Calculated properties

Task: estimate the HSE06@PBE result for ordered In0.5Al0.5P in P3m1, trigonal (+2% [1-100] uniaxial strain).
Answer: calculated E_g^dir 2.012 eV
Measurements on In0.5Al0.5P (zincblende random alloy, F-43m) find a smallest direct gap of 2.6 eV (film, low-temperature optical absorption).

Task: estimate the PBEsol result for Li2Sr6SbAsO12 in R-3, rhombohedral (+0.8% equibiaxial strain in (11-20)).
Answer: calculated E_g^dir 3.387 eV

Task: estimate the r2SCAN result for ScSnSe2I in I-4m2, tetragonal.
Answer: calculated E_g^dir 0.875 eV

Task: estimate the rev-vdW-DF2 result for BiGaSe2Te in R3m (remark: doubtful: the gap is so narrow that the bands may be crossed or inverted).
Answer: calculated E_g^dir 0.691 eV

Task: estimate the optB88-vdW result for Hf3ZrO8 in P1 (+1.5% biaxial strain in the (001) plane, other dimensions held).
Answer: calculated E_g^dir 4.368 eV

Task: estimate the GLLB-SC result for InBNP in P-6m2, hexagonal (external pressure of 1 GPa).
Answer: calculated E_g^dir 1.483 eV

Task: estimate the LDA result for H2O in P4_2nm, tetragonal (+3.6% [001] uniaxial strain).
Answer: calculated E_g^dir 5.764 eV
Measurements on unstrained H2O (ice, P63/mmc) find an optical gap of 7.4 eV (ultraviolet absorption edge).

Q: What does HSE06@PBE give for BaAlBO3F2 in P-62c, hexagonal (-1.5% [0001] uniaxial strain)?
A: The calculated E_g^dir is 8.447 eV.
In experiments on unstrained BaAlBO3F2 (P-62c), the optical gap is 7.52 eV (UV absorption edge).

Task: estimate the PBE0@PBE result for WMo3S6Se2 in Pm (-0.5% uniaxial strain along [010]).
Answer: calculated E_g^dir 2.569 eV

Task: estimate the WC result for a two-dimensional crystal of ordered Sn0.5Ge0.5O.
Answer: calculated E_g^dir 3.064 eV

Task: estimate the r2SCAN result for TiGe3O8 in Immm, orthorhombic.
Answer: calculated E_g^dir 2.234 eV

Task: estimate the r2SCAN result for ordered Ge0.9Si0.1 in I-4m2, tetragonal (+2.4% biaxial strain in (001), no Poisson relaxation) (remark: doubtful: the gap is so narrow that the bands may be crossed or inverted).
Answer: calculated E_g^dir 0.082 eV